Within DFT-HSE06, tetragonal BaAgGe (space group P4/nmm, #129) is found to have a volume of 28.3 Å³ per atom.

orthorhombic CaHg2Cd2S5 (space group Imm2, #44) was studied in PET-OMAD-S (machine-learned potential), where its volume equals 26.0 Å³ per atom.

cubic Ge3P4 (space group P-43m, #215) was studied in DFT-PBEsol, where its volume equals 19.7 Å³ per atom.

Within DFT-PBEsol, monoclinic Be2Hg4TeSe5 (space group Cm, #8) (-4.5% biaxial strain in the (001) plane) is found to have a volume of 23.5 Å³ per atom.

W3Mo3Pt2 (space group P-4m2) was studied in r²SCAN+SOC, where its volume equals 15.5 Å³ per atom.

Within DFT (LDA), cubic WAl (space group Fd-3m, #227) is found to have a volume of 14.6 Å³ per atom.

Within r²SCAN+D3(BJ), monoclinic Re3S3Se2Te (space group Cm, #8) is found to have a volume of 19.9 Å³ per atom.

rhombohedral InGaZnO4 (space group R3m, #160) (-1.5% uniaxial strain along [11-20]) was studied in DFT-HSE06, where its volume equals 11.6 Å³ per atom.

Cs2AuI (space group R3m) was studied in DFT-r2SCAN, where its volume equals 53.4 Å³ per atom.

Within r²SCAN+D3(BJ), orthorhombic KNaMgZnP2 (space group Pmm2, #25) is found to have a volume of 21.4 Å³ per atom.

Within DFT-PBEsol, orthorhombic HfVB2 (space group Amm2, #38) is found to have a volume of 10.8 Å³ per atom.

Measurements on SrHfF6 (P21/c) find a volume of 15.94 Å³/atom (293 K, diffraction). rhombohedral SrHfF6 (space group R-3m, #166) was studied in rev-vdW-DF2, where its volume equals 14.2 Å³ per atom.

Within DFT-HSE06, trigonal RbCaSbCl6 (space group P312, #149) is found to have a volume of 34.9 Å³ per atom.

orthorhombic WMoRu2 (space group Pmmm, #47) was studied in revTPSS, where its volume equals 14.5 Å³ per atom.

Within SevenNet-0 (machine-learned potential), orthorhombic Zr6Cr3Ir2Au (space group Cmmm, #65) is found to have a volume of 17.8 Å³ per atom.

Measurements on CaSnO3 (Pm-3m) find a volume of 10.97 Å³/atom (diffraction). post-perovskite CaSnO3 was studied in MACE-MPA-0 (machine-learned potential), where its volume equals 12.6 Å³ per atom.

tetragonal VMo3Cu4Al4 (space group I4mm, #107) (at 4 GPa) was studied in MACE-MPA-0 (machine-learned potential), where its volume equals 13.7 Å³ per atom.

tetragonal Sr4Rh4PbSi3 (space group I4mm, #107) was studied in DFT-PBEsol, where its volume equals 23.8 Å³ per atom.

Within MACE-MPA-0+D3(BJ) (machine-learned potential), monoclinic Cs2PbZn2Te4 (space group C2/m, #12) is found to have a volume of 36.3 Å³ per atom.

rhombohedral MgZrN2 (space group R-3m, #166) (at 15 GPa) was studied in WC, where its volume equals 10.6 Å³ per atom.

Within r²SCAN+D3(BJ), monoclinic Sn2S3Te (space group Pm, #6) is found to have a volume of 26.0 Å³ per atom.

orthorhombic MgRuSn (space group Pmmm, #47) was studied in SCAN, where its volume equals 20.0 Å³ per atom.

hexagonal VCoGe (space group P63/mmc, #194) was studied in DFT-PBEsol, where its volume equals 12.1 Å³ per atom.

monoclinic HgSb2Se2Cl2 (space group C2/m, #12) (+0.8% biaxial strain in the (001) plane) was studied in optB88-vdW, where its volume equals 27.5 Å³ per atom.